At the DFT-LDA level, InGaCrAlO6 in R3 shows a formation energy per atom of -2.35 eV/atom.

According to DFT (PBEsol), B4Fe3W in Pc has a formation energy per atom of -0.36 eV/atom.

According to DFT (PBEsol), B4Hf3Nb3 in Amm2 has a formation energy per atom of -0.61 eV/atom.

According to DFT (PBEsol), BiGaO3 in R-3 (remark: doubtful: it relaxed to a cell whose proportions differ from the given one's by over 8%) has a formation energy per atom of -1.53 eV/atom.

According to hybrid DFT (HSE06), ZrTi2PdNi3P4 in Pm (remark: doubtful: it includes the strain energy of another functional's geometry) has a formation energy per atom of -1.04 eV/atom.

At the DFT (PBEsol) level, orthorhombic NiGe in Pnma shows a formation energy per atom of -0.38 eV/atom.

At the DFT (r2SCAN) level, Fe2Co2Ni5Au3 in Cm shows a formation energy per atom of 0.05 eV/atom.

Experiment gives MgPt3 (Pm-3m) a formation enthalpy of -178 kJ/mol (powder, 298 K, solution calorimetry in tin). According to DFT-LDA, MgPt3 in Cmmm has a formation energy per atom of -0.56 eV/atom.

According to optPBE-vdW, NbPd3Zn2 in P4/mmm (remark: doubtful: it includes the strain energy of another functional's geometry) has a formation energy per atom of -0.46 eV/atom.

According to DFT (PBEsol), Ti2V3C4 in C2/m has a formation energy per atom of -0.73 eV/atom.

According to rVV10, MoS3TeV in P3m1 has a formation energy per atom of -0.75 eV/atom.

At the vdW-DF level, AuCuSr2 in P21/m shows a formation energy per atom of -0.60 eV/atom.